Computed values

| formula | symmetry | case | observed | method | result |
|---|---|---|---|---|---|
| Ga₂Al₂N₃As | Cm | -1.5% uniaxial strain along [001] | - | DFT-PBE | mean density of states in a window of roughly ±0.2 eV centred on EF 0.054 states/eV per atom; energy relative to the unstrained structure 1.606 meV/atom; σ_uniaxial (tensile > 0) -2.554 GPa |
| PbOsPAs | P3m1 | - | - | DFT-PBEsol | heat of formation 0.26 eV per atom |
| gold(I) chloride | P4₂/ncm | - | - | rev-vdW-DF2 | B0 18 GPa |
| Sn2GeSe6 | - | sheet, +6% biaxial strain in its plane | - | DFT (LDA) | harmonic average of the effective mass of holes over crystal directions 0.377 m_0; energy relative to the unstrained structure 68.81 meV/atom; mean in-plane stress (σxx + σyy)/2 (negative in compression) 4.092 N/m |
| NaSrCrO₃ | Cmce | - | - | PBE+U | heat of formation -2.26 eV per atom |
| ordered Cd₀.₇₅Zn₀.₂₅Se₀.₂₅Te₀.₇₅ | R3m | - | - | DFT-r2SCAN | volume 31.9 Å3/atom |
| TaSiCSn | Pmm2 | - | - | DFT-PBE | heat of formation 0.54 eV per atom |
| RbBiTe₂ | P6₃/mmc | - | - | DFT-PBE | elastic tensor component C13 15.57 GPa; elastic tensor component C33 41.88 GPa; elastic tensor component C44 14.95 GPa; νH 0.261; speed of sound (longitudinal, polycrystalline) 2.753 km/s; isotropic aggregate VS 1.567 km/s |
| thallium indium disulfide-II | R3̄m | - | TlInS2 (C2/c): band gap 2.2 eV (indirect) | DFT (LDA) | computed Eg 0.22 eV |
| hexagonal close-packed aluminum | - | - | Al (Fm-3m): volume 16.60 Å³/atom (diffraction) | DFT-PBEsol | volume 16.3 Å3/atom |
| tantalum pentoxide | Pmm2 | +3% biaxial strain in the (100) plane | unstrained Ta2O5 (Amm2): band gap 4.0 eV (powder, diffuse reflectance) | HSE06@PBE | computed direct band gap 4.412 eV |
| ordered Ta₀.₅Nb₀.₅P | Pmm2 | - | - | PET-OMat-S (machine-learned potential) | heat of formation -0.96 eV per atom |